First-principles data

AlB3N2P2 [Cm] | DFT-PBEsol | volume 10.0 Å³ per atom
K10N3I [P-6m2] | PET-OMAD-S (machine-learned potential) | volume 36.0 Å³ per atom
zinc-blende TiC | PET-OMAD-S (machine-learned potential) | volume 12.9 Å³ per atom [measured: TiC (Fm-3m): volume = 10.13 Å³/atom (diffraction)]
Al2 La1 O6 Y1 [I-42m], under biaxial strain of +3% in the (100) plane | r2SCAN+D3(BJ) | volume 10.9 Å³ per atom
Al2 As2 Ga1 N1 [P3m1] | DFT-PBE | volume 19.0 Å³ per atom
Nb1 O5 Ta1 [P1] | DFT-PBE (remark: doubtful: the cell's symmetry or starting geometry may have kept it from a lower structure) | volume 14.0 Å³ per atom
α-BiFeO3, under biaxial strain of -0.75% in the (0001) plane | DFT-PBE | volume 12.7 Å³ per atom [measured: unstrained BiFeO3 (R3c): volume = 12.48 Å³/atom (diffraction)]
ordered Cd0.5Zn0.5S0.75Se0.25 [P3m1], under biaxial strain of +1.5% in the (0001) plane | Stillinger-Weber (force field) | volume 23.6 Å³ per atom
O13 Pb4 Sb2 Zr2 [Imm2] | PET-MAD-S 1.6 (machine-learned potential) | volume 14.6 Å³ per atom
S5 Ta2 [P2/m], at a pressure of 3 GPa | rev-vdW-DF2 | volume 23.4 Å³ per atom
N5 Nb4 Zr1 [R-3m] | DFT-PBEsol | volume 10.7 Å³ per atom
K1 O3 Rb1 Sn2 [R-3m], under biaxial strain of -0.8% in the (0001) plane | DFT (LDA) | volume 20.5 Å³ per atom
fcc Ag, +1.2% [110] uniaxial strain | DFT-PBE | volume 17.9 Å³ per atom [measured: unstrained Ag (Fm-3m): volume = 17.06 Å³/atom (diffraction)]
C3 Hf1 Ti2 [C2/m] | DFT-PBE | volume 11.0 Å³ per atom
ordered In0.5Ga0.5N [P3m1] | PET-MAD-S 1.6 (machine-learned potential) | volume 13.4 Å³ per atom
Al4 C5 Hf1 Zr1 [R3m], under biaxial strain of -1.2% in the (0001) plane | PET-OMat-S (machine-learned potential) | volume 11.8 Å³ per atom
Bi2 Cl3 P3 Sb2 [Cm] | DFT-PBEsol | volume 28.5 Å³ per atom
Co1 Ru1 [P3m1] | MACE-MPA-0 (machine-learned potential) | volume 12.7 Å³ per atom
Bi1 Cl6 Cu1 K2 [Fm-3m] | DFT-PBE | volume 28.6 Å³ per atom
ordered BiSI0.5Cl0.5 [Pmn2_1] | MACE-MPA-0+D3(BJ) (machine-learned potential) | volume 28.5 Å³ per atom
O2 Ti1 [P3_221] | DFT-PBE | volume 20.2 Å³ per atom [measured: O2 Ti1 (P42/mnm): volume = 10.41 Å³/atom (diffraction)]
As1 Bi2 Cl1 Lu2 [P3m1] | PBE+D3(BJ) | volume 27.4 Å³ per atom
orthorhombic LaScO3, under biaxial strain of -2% in the (001) plane | PET-OMat-S (machine-learned potential) | volume 13.2 Å³ per atom [measured: unstrained LaScO3 (Pnma): volume = 13.31 Å³/atom (diffraction)]
RuGe [Pm-3m], +1.2% uniaxial strain along [001] | DFT-PBEsol | volume 13.6 Å³ per atom